Calculated properties

Crystal	Space group	Case	Theory	Remark	Result	lab value
La2MgGeO6	R-3, #148	-	DFT-PBEsol	-	volume 11.6 Å³/atom	-
In5Sr	P6/mmm, #191	-	PET-MAD-S 1.6 (machine-learned potential)	-	volume 27.3 Å³/atom	-
CdPb4STe4	R-3m, #166	+2% uniaxial strain along [1-100]	MACE-MPA-0 (machine-learned potential)	without LO-TO splitting	top optical phonon 209 cm-1	-
SnZn2SiAs4	I-42m, #121	-0.8% biaxial strain in the (001) plane	PET-OMAD-S (machine-learned potential)	-	volume 22.9 Å³/atom	-
Sn2Pb3MgSe6	P3m1, #156	+1.8% shear strain between [11-20] and [1-100]	DFT-HSE06	-	computed band gap 0.28 eV	-
InAgS2	Pmn21, #31	-	DFT-r2SCAN	-	volume 25.0 Å³/atom	InAgS2 (R-3m): volume 19.76 Å³/atom (diffraction)
Ba2InO3Br	P4/nmm	-1% biaxial strain in the (001) plane	PBEsol+D3(BJ)	-	volume 19.1 Å³/atom	-
AlGaB2N4	R3m, #160	at 6 GPa	DFT-r2SCAN	-	volume 8.2 Å³/atom	-